{"compound": "RbC8", "space_group": "Fddd", "method": "r2SCAN+D4", "cell volume per atom [Å^3/atom]": 13}
{"compound": "wurtzite indium nitride", "space_group": "#186", "method": "PBE+D3", "lattice parameter a [Å]": 3.555, "c [Å]": 5.746, "measured": "a = 3.533, c = 5.692 Å"}
{"compound": "columbite-type calcium metaniobate", "method": "revPBE", "lattice parameter a [Å]": 15.184, "cell length b [Å]": 6.020, "c [Å]": 5.269, "measured": "a = 14.981, b = 5.749, c = 5.224 Å (powder, X-ray diffraction, on the paper's own axes)"}
{"compound": "scheelite YLF", "method": "HSE06+D3", "computed lowest direct bandgap [eV]": 10.45, "measured": "band gap = 10.48 eV"}
{"compound": "C14 Al2Hf", "space_group": "#194", "method": "BEEF-vdW", "ΔHf [eV atom⁻¹]": -0.5}
{"compound": "orthorhombic YF3", "space_group": "Pnma", "method": "BEEF-vdW", "lattice parameter a [Å]": 6.209, "cell length b [Å]": 6.989, "c [Å]": 4.889, "measured": "a = 6.353, b = 6.85, c = 4.393 Å (diffraction, on the paper's own axes)"}
{"compound": "hexagonal Cs2O12TeW3", "space_group": "#173", "method": "RPBE", "remark": "it relaxed far from the starting structure", "high-frequency relative permittivity": 3.94}
{"compound": "perovskite terbium manganite", "method": "r2SCAN+U, harmonic", "remark": "without LO-TO splitting", "ω_max(Γ) [1/cm]": 625, "measured": "highest zone-centre phonon = 644.4 cm⁻¹ (orthorhombic perovskite, single crystal, 300 K, far-infrared reflectivity)"}
{"compound": "hexagonal Laves phase Fe2Ta", "method": "r2SCANh", "cell volume per atom [Å^3/atom]": 14}
{"compound": "vacancy-ordered double perovskite Rb2SnBr6", "space_group": "Fm-3m", "method": "optB86b-vdW", "lattice parameter a [Å]": 10.629, "measured": "a = 10.6 Å (J1_1 (K2PtCl6 type), diffraction)"}
{"compound": "α-tantalum hemicarbide", "space_group": "#164", "method": "MS2", "ΔHf [eV atom⁻¹]": -0.6, "measured": "formation enthalpy = -202.92 kJ/mol, or -0.70105 eV/atom (298 K)"}
{"compound": "pyrite-type nickel diselenide", "space_group": "#205", "method": "MACE-MPA-0 (a learned potential that was trained on PBE), at its own relaxed structure and not DFT's", "ΔHf [eV atom⁻¹]": -0.2, "measured": "formation enthalpy = -108.9 kJ/mol (298 K, quoted from Gmelin's Handbook of Inorganic Chemistry)"}
{"compound": "alpha-germanium selenide", "system": "on the r2SCAN+rVV10 structure", "method": "r2SCAN+rVV10 with independent particles and HSE06's gap", "high-frequency relative permittivity": 12.4}
{"compound": "orthorhombic iodine", "space_group": "#64", "method": "PBE+D3", "cell volume per atom [Å^3/atom]": 40, "measured": "volume = 41.15 Å³/atom (100 K, diffraction)"}
{"compound": "corundum-type Mg4O9Ta2", "method": "HSEsol", "remark": "of the electrons alone, at long wavelengths", "refractive index n": 1.87, "optical birefringence": 0.0206}
{"compound": "tetragonal barium carbide", "space_group": "#139", "method": "r2SCAN+D3", "computed band gap [eV]": 1.9}
{"compound": "layered perovskite distrontium ruthenate", "method": "rev-vdW-DF2", "second-order elastic constant C33 [GPa]": 251, "second-order elastic constant C44 [GPa]": 63.9, "second-order elastic constant C66 [GPa]": 60.6, "measured": "C33 = 257.2 GPa (tetragonal layered perovskite, single crystal, 4 K, resonant ultrasound spectroscopy), C44 = 69.5 GPa (tetragonal layered perovskite, single crystal, 4 K, resonant ultrasound spectroscopy), C66 = 65.5 GPa (tetragonal layered perovskite, single crystal, 4 K, resonant ultrasound spectroscopy)"}
{"compound": "AlB2-type MgB2", "space_group": "P6/mmm", "method": "BEEF-vdW", "second-order elastic constant C33 [GPa]": 268, "second-order elastic constant C44 [GPa]": 73.2, "second-order elastic constant C66 [GPa]": 185}
{"compound": "LuMnO3", "space_group": "P63cm", "method": "revPBE", "spin magnetic moment μS on the manganese atom [Bohr magnetons]": 3.10, "measured": "ordered moment = 3.7 μB (hexagonal YMnO3 type, for Mn, neutron diffraction)"}
{"compound": "tetragonal tungsten oxytetrachloride (WOCl4)", "space_group": "#79", "method": "r2SCAN0", "lattice parameter a [Å]": 8.813, "c [Å]": 3.948, "measured": "a = 8.463, c = 3.989 Å (tetragonal, X-ray powder diffraction)"}
{"compound": "orthorhombic Zn4Si2O7(OH)2·H2O", "space_group": "#44", "method": "MS2", "isotropic modulus of rigidity [GPa]": 25.1, "effective isotropic Young modulus Y [GPa]": 68.6, "effective isotropic Poisson ratio": 0.366, "second-order elastic constant C11 [GPa]": 112, "second-order elastic constant C12 [GPa]": 86.5, "second-order elastic constant C13 [GPa]": 55.4, "measured": "shear modulus = 26.5 GPa (hemimorphite, single crystal, 298 K, Hashin-Shtrikman average from single-crystal moduli, Brillouin spectroscopy), Poisson's ratio = 0.345 (single crystal, Brillouin scattering)"}
{"compound": "hexagonal holmium diboride (HoB2)", "space_group": "#191", "method": "HSE06", "lattice parameter a [Å]": 3.274, "c [Å]": 3.815, "measured": "a = 3.273 Å (AlB2 type)"}
{"compound": "vacancy-ordered double perovskite Cs2TeBr6", "space_group": "Fm-3m", "method": "r²SCAN", "lattice parameter a [Å]": 11.078, "measured": "a = 10.869 Å (powder, synchrotron X-ray diffraction)"}
{"compound": "half-Heusler titanium nickel tin", "method": "r2SCANh", "ΘD [K]": 425, "measured": "Debye temperature = 417 K (calorimetric, low-temperature specific heat)"}